Simulation summary

| crystal | symmetry | system | functional | remark | result | experiment |
|---|---|---|---|---|---|---|
| ZrTi6PtSi8 | Pm | uniaxial [001] strain of +2.25% | PBEsol | - | DOS near E_F (about ±0.4 eV) 0.521 states/eV per atom; strain energy per atom 2.265 meV per atom; longitudinal stress in uniaxial tension (+) or compression (−) 2.235 GPa | - |
| InGaPSb | P3m1 | +1.5% shear strain between [1-100] and [11-20] | PBEsol | - | DOS near E_F (about ±0.2 eV) 0.176 states/eV per atom; ⟨v_F⟩ 3.518 10⁵ m/s; strain energy per atom 0.311 meV per atom; shearing stress (τ) 0.265 GPa | - |
| YAl2GaN4 | Cmmm | - | PBE0 | - | calculated E_g 3.7 eV | - |
| AlB5N6 | Cm | (001) plane strained biaxially by +2.4%, remaining dimensions unchanged | GFN1-xTB (tight binding) | doubtful | directionally averaged hole effective mass (harmonic mean) 2.151 m0 | - |
| Ni | P63/mmc | spins ferromagnetic | PBEsol | - | net spin moment 0.7 Bohr magnetons per atom | Ni (fcc, Fm-3m): saturation moment per atom = 0.61 μB (0 K) |
| gray selenium (Se) | - | - | PBEsol | - | V/N 24 Å^3/atom | volume = 26.10 Å³/atom (diffraction) |
| Ba3NP | Pm-3m | - | PBEsol | - | minimum optical phonon frequency ω_min at the Γ point (imaginary modes negative) -196.1 cm^-1 | - |
| B5Sb3As2 | Imm2 | - | PBEsol | - | V/N 16 Å^3/atom | - |
| Sn3Se4S2 | - | 2D slab, uniaxial ΔL/L_0 = +1% along the in-plane direction orthogonal to a shortest lattice vector | PBE | - | directionally averaged hole effective mass (harmonic mean) 0.448 m0; strain energy per atom 0.727 meV per atom; uniaxial stress (tension positive) 0.565 N/m | - |
| SrCaRu2O6 | I-42m | +2.4% biaxial strain in the (001) plane, other dimensions held | PBE | - | DOS near E_F (about ±0.2 eV) 0.503 states/eV per atom; spin polarisation near the Fermi level -48.45 %; largest atomic spin magnetic moment 1.055 μ_B; strain energy per atom 14.93 meV per atom; mean in-plane normal stress in the tension-positive convention 7.832 GPa | - |
| δ-NbNi3 | - | -0.75% (001) biaxial strain | PBE | - | DOS near E_F (about ±0.2 eV) 0.632 states/eV per atom | - |
| Ag2Y | Fd-3m | - | PET-OMat-S (machine-learned potential) | - | bulk elastic modulus 67 GPa | - |